Calculated properties

CaGeIr2Ti (space group I-4m2) by PET-OMAD-S (machine-learned potential) -> bulk elastic modulus 138 GPa
Fe2ScV (space group P4/mmm) by vdW-DF3-opt2 -> bulk elastic modulus 179 GPa
ZrCuGe (space group I4/mmm) by PET-OMAD-S (machine-learned potential) -> bulk elastic modulus 133 GPa
FeGaMnNi (space group F-43m) by GGA-PBEsol -> bulk elastic modulus 209 GPa
CuLi5O4 (space group C2/m) by SevenNet-0 (machine-learned potential) -> bulk elastic modulus 65 GPa
AuC2Hf4Zn (space group P-6m2) by PET-OMAD-S (machine-learned potential) -> bulk elastic modulus 139 GPa
Cu2NiPd3Sn2 (space group Pmmm) by MACE-MPA-0 (machine-learned potential) -> bulk elastic modulus 128 GPa
Ca5SeSrTe5 (space group Cm) by PET-MAD-S 1.6+D3(BJ) (machine-learned potential) -> bulk elastic modulus 42 GPa
BrCl5PdTl2 (space group I4mm) by GGA-PBEsol -> bulk elastic modulus 21 GPa
AuGaZr (space group P6_3mc) by PET-OMat-S (machine-learned potential) -> bulk elastic modulus 118 GPa
ScPd3Au3 (space group R-3) by PET-MAD-S 1.6 (machine-learned potential) -> bulk elastic modulus 128 GPa
ordered Ni3Si0.5Ge0.5 (space group Fm-3m) by r²SCAN -> bulk elastic modulus 225 GPa
hafnium disulfide (space group Fd-3m) by SG4 -> bulk elastic modulus 45 GPa [lab value: HfS2 (P-3m1): bulk modulus = 31.9 GPa]
scheelite-type YAsO4 (space group I41/a) by GGA-PBEsol -> bulk elastic modulus 156 GPa [lab value: bulk modulus = 149 GPa (powder, 295 K, synchrotron XRD in a diamond-anvil cell)]
Ca4GeTe4Se (space group I4) by PET-OMAD-S (machine-learned potential) -> bulk elastic modulus 40 GPa
H4OV2 (space group C2/m) by PET-OMat-S (machine-learned potential) -> bulk elastic modulus 74 GPa
ScInS2 (space group P63/mmc) by GGA-PBEsol -> bulk elastic modulus 54 GPa
AgAuGe2La (space group I-4m2) by HSE12 -> bulk elastic modulus 95 GPa
AlIn2Zr3 (space group P4/mmm) by r²SCAN -> bulk elastic modulus 103 GPa
P3Pd3Sr2 (space group Immm) by PET-OMat-S (machine-learned potential) -> bulk elastic modulus 90 GPa
NiO6Sr2U (space group Fm-3m) by GGA-PBEsol -> bulk elastic modulus 138 GPa
Hf3Ni4Si4Ti (space group P-43m) by MACE-MPA-0 (machine-learned potential) -> bulk elastic modulus 158 GPa
Al2AsBP2 (space group P3m1) by GGA-PBEsol -> bulk elastic modulus 94 GPa
Ag4SSe3Te4Y4 (space group Cm) by MACE-MPA-0 (machine-learned potential) -> bulk elastic modulus 51 GPa
Sn4PtS8Se2 (space group P3m1) by rVV10 -> bulk elastic modulus 39 GPa
Mg2Pd5Al (space group Pbam) by GGA-PBEsol -> bulk elastic modulus 144 GPa
AuIrNb5V (space group Pmm2) by GGA-PBEsol -> bulk elastic modulus 221 GPa
ScZrCoZn (space group F-43m) by HSE12s -> bulk elastic modulus 109 GPa
Hf3NZr (space group Pm-3m) by SevenNet-0 (machine-learned potential) -> bulk elastic modulus 196 GPa
SrCaCuSb (space group I-4m2) by GGA-PBEsol -> bulk elastic modulus 41 GPa
AsBiSe3 (space group R3m) by vdW-DF-C09 -> bulk elastic modulus 43 GPa
Br2Cl4K2S (space group I4/m) by GGA-PBEsol -> bulk elastic modulus 15 GPa